At the MACE-MPA-0 (machine-learned potential) level, titanium monosilicide (TiSi) (Cmmm, orthorhombic) ([001] axis strained uniaxially by -3.6%) shows a V/N of 14.5 Å3/atom.
According to SevenNet-l3i5 (machine-learned potential), Ba<sub>2</sub>ZrSnO<sub>6</sub> (P4/mmm, tetragonal) has a V/N of 15.0 Å3/atom.
At the MACE-MPA-0 (machine-learned potential) level, PZT 50/50 (Pb<sub>2</sub>ZrTiO<sub>6</sub>) (P4mm, tetragonal) shows a V/N of 14.7 Å3/atom.
At the EAM (force field) level, L10 NiFe (P4/mmm) (-0.5% biaxial strain in the (001) plane) shows a V/N of 11.3 Å3/atom. Experiment gives unstrained NiFe (P4/mmm) a volume of 11.49 Å³/atom (diffraction).
According to DFT-PBEsol, BP (P63/mmc) has a V/N of 10.1 Å3/atom. As measured, BP (F-43m) has a volume of 11.68 Å³/atom (diffraction).
At the MACE-MPA-0 (machine-learned potential) level, K<sub>2</sub>TaBiO<sub>6</sub> (P4/mmm, tetragonal) shows a V/N of 14.3 Å3/atom.
At the PBE+D3(BJ) level, lithium tellurite (Li<sub>2</sub>TeO<sub>3</sub>) (C2/c, monoclinic) (-2.4% isotropic strain within the (001) plane) shows a V/N of 12.5 Å3/atom. Experimentally, unstrained Li2TeO3 (C2/m) has a volume of 27.53 Å³/atom (diffraction).
According to GFN1-xTB (tight binding), ordered In<sub>0.5</sub>Ga<sub>0.5</sub>P (P3m1, trigonal) has a V/N of 24.1 Å3/atom.